Calculated properties

1. AgBO2 (C2/m): r2SCAN+rVV10 (remark: without LO-TO splitting) highest zone-center phonon frequency 1244 cm-1
2. ordered PbGe0.75Sn0.25 (P3m1): MACE-MPA-0 (machine-learned potential) (remark: without LO-TO splitting) highest zone-center phonon frequency 193 cm-1
3. Cu2MnSnSSe3 (Cm): MACE-MPA-0 (machine-learned potential) (remark: without LO-TO splitting) highest zone-center phonon frequency 274 cm-1
4. Ti3InN (Pm-3m), -2% biaxial strain in the (001) plane: vdW-DF3-opt1 (remark: without LO-TO splitting) highest zone-center phonon frequency 650 cm-1
5. K2HgTe (Fm-3m): PBEsol (remark: without LO-TO splitting) highest zone-center phonon frequency 118 cm-1
6. Fr2K6Te3Se (Fmm2), on the lattice of Fr2Rb6Te3Se: r2SCAN (remark: without LO-TO splitting) highest zone-center phonon frequency 119 cm-1
7. ZnTe (F-43m), +4.5% shear strain between [001] and [110]: PBEsol (remark: without LO-TO splitting) highest zone-center phonon frequency 189 cm-1; vs lab value: unstrained ZnTe (zinc blende, F-43m): highest zone-centre phonon = 177 cm⁻¹ (single crystal, 300 K, off-resonance Raman)
8. Sc3As2S (Immm), at 20 GPa: HSE06 (remark: without LO-TO splitting) highest zone-center phonon frequency 380 cm-1
9. L12 Ag3In, +0.5% strain applied along the [111] axis: HISS (remark: doubtful: the k-mesh, or the interpolation on it, may be too coarse; without LO-TO splitting) highest zone-center phonon frequency 147 cm-1
10. LaPtSb (I41md): PBEsol (remark: without LO-TO splitting) highest zone-center phonon frequency 209 cm-1
11. Au2ZnGeS4 (I-42m): vdW-DF-cx (remark: without LO-TO splitting) highest zone-center phonon frequency 344 cm-1
12. Ca3CoC4 (C2/m): LDA (remark: without LO-TO splitting) highest zone-center phonon frequency 1668 cm-1
13. BiIn2SbTe6 (Pm), -3% biaxial strain parallel to (001): r2SCAN+D3(BJ) (remark: without LO-TO splitting) highest zone-center phonon frequency 173 cm-1
14. TiW (Fd-3m): HSE06 (remark: without LO-TO splitting) highest zone-center phonon frequency 246 cm-1
15. TaNb2Mn (Immm), with the lattice vectors of HfNb2Mn: HSE06 (remark: without LO-TO splitting) highest zone-center phonon frequency 261 cm-1
16. SO2Cl2 (Fdd2): HSE06+D3 (remark: doubtful: it relaxed to a cell whose proportions differ from the given one's by over 8%; without LO-TO splitting) highest zone-center phonon frequency 1419 cm-1